We ran HSE12 on a Sb substitutional on Al (12-fold site) in epsilon-Fe5Al8 (1 in 16) (remark: doubtful) and found that its net spin magnetic moment per cell is 22.15 μB.
When Ga4AsPSb2 [P-1] is calculated with r²SCAN, the mean atomic volume is 21 A^3/atom.
We ran r²SCAN on a (110) film of MoNi2Zn (about 7 Å thick, with Cr for the outermost Mo) and found that its net magnetic moment μ is 0.3 Bohr magnetons per atom.
We ran rVV10 on PtNb2S4Se2 [C2/m] and found that its lowest ω_opt(Γ) (< 0 if imaginary) is 61.38 cm^-1.
When a neutral vacant Se site (4-fold site) in Ca2SnSe4 [Cmmm, no. 65] (28-atom cell, from the pure elements) is calculated with BEEF-vdW (remark: doubtful: it includes the strain energy of another functional's geometry), the formation energy is 1.2 eV.
We ran LDA on the Pb3Sn2STe4(11-20) surface [R3m, no. 160] (6.7 Å film) (remark: doubtful: it includes the strain energy of another functional's geometry) and found that its surface energy γ is 0.6 J m-2.
We ran mBEEF on the (110) surface of TaCo2In [Fm-3m] (8.6 Å film) and found that its electronic DOS in a window of about ±0.2 eV centered on the Fermi energy is 0.674 states/eV per atom, its spin polarization near E_F is -5.34 % and its maximum local spin moment is 1.338 μB.
When LaRu2AlO6 [Pmn21, no. 31] is calculated with MACE-MPA-0 (machine-learned potential), the lowest ω_opt(Γ) (< 0 if imaginary) is 81.63 cm^-1.
When the WPd5Cu4(110) surface [P4/mmm, no. 123] (7.9 Å film) is calculated with SOGGA, the electronic DOS in a window of about ±0.2 eV centered on the Fermi energy is 0.788 states/eV per atom.
We ran r²SCAN on Ra2VNbO6 [I4/mmm, no. 139] (remark: not the ground state) and found that its electronic DOS in a window of about ±0.4 eV centered on the Fermi energy is 0.296 states/eV per atom, its spin polarization near E_F is 99.95 % and its maximum local spin moment is 1.790 μB.
When Sc5Co [C2/m, no. 12] is calculated with r²SCAN+rVV10, the mean atomic volume is 21 A^3/atom.
When the thortveitite-type Co2As2O7(110) surface (5.0 Å film) is calculated with HSE06, the maximum local spin moment is 2.673 μB.
When Cr2Ga2SeS5 [Cm] is calculated with vdW-DF2, the average electron effective mass is 0.96 m_0.
We ran r²SCAN+rVV10 on ScZr2NbC4 [Imma, no. 74] and found that its mean atomic volume is 12 A^3/atom.
When Pd2CuIn [I4/mmm] is calculated with r²SCAN, the electronic DOS in a window of about ±0.2 eV centered on the Fermi energy is 0.237 states/eV per atom and the average band velocity magnitude at E_F is 10.69 10⁵ m/s.
When a Ga substitutional on Ge (3-fold site) in LaPtGe2 [P21/m, no. 11] (1 in 16) is calculated with PBEsol, the ΔE_sub is 0.1 eV.
We ran HSE06 on neutral Mg on the Au site (4-fold site) in Sr2MgAu3Al4 [P-4m2, no. 115] (30-atom cell, from the pure elements) (remark: doubtful: it includes the strain energy of another functional's geometry) and found that its formation energy is 1.1 eV.
When a Si substitutional on S (site 7 of 7) in Ag4CdGe2S7 [Cc, no. 9] (1 in 14) is calculated with HSE06, the calculated maximum bandgap in the neighbourhood of the Fermi energy is 1.524 eV and the calculated energy gap between occupied and unoccupied states is 1.524 eV.
We ran HISS on the Ti6In2O(111) surface [Fm-3m, no. 225] (19.1 Å film) (remark: doubtful: it includes the strain energy of another functional's geometry) and found that its surface energy γ is 2.3 J m-2.
When the (11-20) surface of HfV3In2C2 [P3m1] (4.6 Å film) is calculated with HSE06, the electronic DOS in a window of about ±0.2 eV centered on the Fermi energy is 0.170 states/eV per atom.
We ran LDA on the La2ScZn(110) surface [P4mm, no. 99] (7.5 Å film) (remark: doubtful: it includes the strain energy of another functional's geometry) and found that its surface energy γ is 1.0 J m-2.
When the Hf5Ru4In(110) surface [P4/mmm, no. 123] (4.5 Å film) is calculated with r²SCAN+SOC (remark: doubtful: it includes the strain energy of another functional's geometry), the surface energy γ is 2.0 J m-2.
When neutral C in an interstitial position in VW2Si6 [C222, no. 21] (36-atom cell) is calculated with r²SCAN, the greatest distance moved by any host atom is 0.257 Å.
When a C substitutional on N (site 2 of 3) in GaAl5N5P [R3, no. 146] (1 in 10) is calculated with PBEsol (remark: doubtful: the moment doesn't fit the electron count, so bands are partly filled on this k-mesh), the calculated maximum bandgap in the neighbourhood of the Fermi energy is 1.943 eV and the calculated energy gap between occupied and unoccupied states is 0.000 eV.
When a (001) film of Cu2Al (about 11 Å thick, with Ag for the outermost Al) is calculated with LDA (VWN), the electronic DOS in a window of about ±0.2 eV centered on the Fermi energy is 0.322 states/eV per atom.
We ran PBEsol on PrCoGe [P4/nmm, no. 129] and found that its mean atomic volume is 18 A^3/atom. Measurements on PrCoGe (P4/nmm) find a volume of 19.67 Å³/atom (diffraction).
We ran PBEsol on Ba2SrMg3O6 [C2, no. 5] and found that its mean high-frequency relative permittivity is 3.624 and its long-wavelength refractive index n_∞ averaged over polarisation directions is 1.904.
We ran PET-OMAD-S (machine-learned potential) on NbVMoAl [Ama2] and found that its bulk modulus is 170 GPa.
We ran r²SCAN on the Ti3TaSn2(10-10) surface [P-3m1, no. 164] (12.1 Å film) and found that its surface energy γ is 1.8 J m-2.
We ran EV93 on the W3Al8(100) surface [C2/m, no. 12] (13.4 Å film) and found that its calculated bandgap energy is 0.0 eV.
We ran SG4 on the SrMgZnGe2(100) surface [I-4m2, no. 119] (8.8 Å film) and found that its electronic DOS in a window of about ±0.2 eV centered on the Fermi energy is 0.340 states/eV per atom.
When a Ti substitutional on Sc (next to 2 Hf, 9 Sc and 1 Zr) in Sc8Hf2Zr [P-1, no. 2] (1 in 24) is calculated with HSE06, the electronic DOS in a window of about ±0.4 eV centered on the Fermi energy is 1.064 states/eV per atom.